{"compound": "trigonal calcium magnesium antimonide CaMg2Sb2", "space_group": "P-3m1, trigonal", "system": "(10-10) in-plane biaxial strain of -1.2%", "method": "PBEsol", "lattice constant c [Å]": 7.364, "density [g/cm³]": 4.040, "mean distance to the nearest neighbour [Å]": 2.901, "shortest distance from Ca to its first shell of neighbours [Å]": 3.195, "longest distance from Ca to its first shell of neighbours [Å]": 3.222, "strain normal to the (10-10) plane [%]": 0.780, "experiment": "unstrained CaMg2Sb2 (Al2CaSi2 type, P-3m1): density = 3.95 g/cm³ (direct density measurement); unstrained CaMg2Sb2 (CaAl2Si2 type, trigonal, P-3m1): a = 4.66, c = 7.58 Å (literature diffraction)"}
{"compound": "Na4SrS2F2", "space_group": "P4/mmm", "method": "PBE+D3(BJ)", "remark": "doubtful", "lattice constant c [Å]": 12.77}
{"compound": "tetragonal strontium hafnium titanium oxide Sr2HfTiO6", "space_group": "P4/mmm, tetragonal", "system": "under uniaxial strain of +1% in the [100] direction", "method": "r2SCAN", "lattice constant c [Å]": 4.024, "density [g/cm³]": 6.367, "mean distance to the nearest neighbour [Å]": 2.146, "shortest distance from O to its first shell of neighbours [Å]": 1.957, "longest distance from O to its first shell of neighbours [Å]": 2.059, "mean transverse strain [%]": -0.246}
{"compound": "trigonal intermetallic MnFe2", "space_group": "P-3m1, trigonal", "system": "(10-10) in-plane biaxial strain of -0.75%", "method": "PBE", "lattice constant c [Å]": 2.412, "density [g/cm³]": 8.238, "mean distance to the nearest neighbour [Å]": 2.412, "shortest distance from Mn to its first shell of neighbours [Å]": 2.412, "longest distance from Mn to its first shell of neighbours [Å]": 2.463, "strain normal to the (10-10) plane [%]": 0.619}